First-principles data

Measurements on BaSnO3 (Pm-3m) find a Young's modulus of 244 GPa (powder, ultrasonic pulse-echo). Measurements on BaSnO3 (cubic perovskite, Pm-3m) find a smallest direct gap of 3.1 eV (single crystal, optical transmission). Measurements on BaSnO3 (cubic, Pm-3m) find a shear modulus of 99.9 GPa (ceramic, 298 K, about 95% dense). DFT-HSE06 predicts that barium stannate (BaSnO3) in R-3m has a theoretical minimum direct band gap of 4.150 eV, a Hill shear modulus of 37.86 GPa, a Young's modulus E in the Hill approximation of 101.3 GPa, an elastic modulus C11 of 174.6 GPa, an elastic modulus C12 of 61.41 GPa and an elastic modulus C13 of 58.42 GPa.
v2-sregTM predicts that PdCu4 in P42/m has a DOS near E_F (about ±0.4 eV) of 0.320 states/eV per atom.